Calculated properties

- cesium potassium cadmium arsenide (CsKCd₂As₂) (P-3m1, trigonal): HSE06 formation energy -0.47 eV atom⁻¹
- K1 Na2 O4 P1 (I-42m, tetragonal): r²SCAN+D3(BJ)-ATM (remark: doubtful: it includes the strain energy of another functional's geometry) formation energy -2.42 eV atom⁻¹
- hafnium selenide (HfSe₂) (Pca2₁, orthorhombic): r2SCAN formation energy -1.35 eV atom⁻¹
- Sb2 Sn2 Te5 (P-3m1, trigonal): PBEsol (remark: doubtful: it includes the strain energy of another functional's geometry) formation energy -0.20 eV atom⁻¹
- Ti₃W intermetallic (Amm2, orthorhombic): SCAN (remark: doubtful: it includes the strain energy of another functional's geometry) formation energy 0.05 eV atom⁻¹
- In1 P1 Si1 (R3m, rhombohedral): TM (remark: doubtful: it includes the strain energy of another functional's geometry) formation energy -0.05 eV atom⁻¹
- Ba1 Bi1 O6 Sr1 Ta1 (Cm, monoclinic): LDA (remark: doubtful: it includes the strain energy of another functional's geometry) formation energy -2.86 eV atom⁻¹
- zirconium nickel copper silicide (ZrNiCuSi₂) (I-4m2, tetragonal): SevenNet-0 (machine-learned potential) formation energy -0.67 eV atom⁻¹
- indium aluminum arsenide (In₂Al₅As₇) (I-4m2, tetragonal): r2SCAN formation energy -0.55 eV atom⁻¹
- lanthanum copper aluminum silicide (LaCuAlSi₂) (I4mm, tetragonal): HSE06 formation energy -0.46 eV atom⁻¹
- HfCdGa2 (P4/mmm): MS-PBEl formation energy -0.31 eV atom⁻¹
- SrAgGa intermetallic (Imm2, orthorhombic): AM05 (remark: doubtful: it includes the strain energy of another functional's geometry) formation energy -0.37 eV atom⁻¹
- magnesium lutetium carbide (MgLu₂C₂) (P-3m1, trigonal): r2SCAN formation energy -0.18 eV atom⁻¹
- Ga6N2Sb3As (P1): HSE06 (remark: doubtful: it includes the strain energy of another functional's geometry) formation energy -0.11 eV atom⁻¹
- Zr₂CoRh intermetallic (P4/mmm, tetragonal): MACE-MPA-0 (machine-learned potential) formation energy -0.52 eV atom⁻¹
- nickel zinc antimonide (Ni₄ZnSb) (C2/m, monoclinic): r²SCAN+rVV10 formation energy -0.07 eV atom⁻¹
- LaAuSn intermetallic (P6₃mc, hexagonal): PET-MAD-S 1.6 (machine-learned potential) formation energy -0.93 eV atom⁻¹
- S2 Se2 Sn1 W1 (R3m, rhombohedral): rVV10 formation energy -0.29 eV atom⁻¹
- BaCuZn₂ intermetallic (R-3m, rhombohedral): r2SCAN formation energy -0.17 eV atom⁻¹
- gold gallium antimonide (Au₂GaSb) (R-3m, rhombohedral): optB88-vdW (remark: doubtful: it includes the strain energy of another functional's geometry) formation energy -0.09 eV atom⁻¹
- In5Sb3As2 (C2): SCAN+rVV10 formation energy -0.20 eV atom⁻¹
- RbScGeBr3Cl3 (P1): PBEsol formation energy -1.63 eV atom⁻¹
- cubic TiS₂: LDA formation energy -1.45 eV atom⁻¹; vs experiment: TiS2 (P-3m1): formation enthalpy = -407 kJ/mol (powder, thermochemical tables of Kubaschewski et al.)
- MoS3 (Imma): HSE06 formation energy -0.22 eV atom⁻¹; vs experiment: MoS3 (phase not stated): formation enthalpy = -61.2 kcal/mol (298 K)
- ScPt₂Zn₃ intermetallic (P6/mmm, hexagonal): HSE06 formation energy -0.78 eV atom⁻¹
- As1 N3 Nb1 Ta3 (Cm, monoclinic): PET-OMAD-S (machine-learned potential) formation energy -0.86 eV atom⁻¹
- NdPt2 (Fd-3m): PBEsol formation energy -1.05 eV atom⁻¹; vs experiment: formation enthalpy = -293.8 kJ/mol (powder, direct synthesis calorimetry)
- Sr₃CaPt₆Zn₂ intermetallic (R3m, rhombohedral): r2SCAN formation energy -0.89 eV atom⁻¹
- TiTaIr₂ intermetallic (Pm, monoclinic): SevenNet-l3i5 (machine-learned potential) (remark: doubtful) formation energy -0.73 eV atom⁻¹
- Ti3NbV2Bi2 (I4mm): HSE06 formation energy -0.06 eV atom⁻¹
- AgTi₄ intermetallic (I4/mmm, tetragonal): r2SCAN formation energy 0.01 eV atom⁻¹
- B3 C1 Mn8 (P422, tetragonal): r2SCAN formation energy 0.00 eV atom⁻¹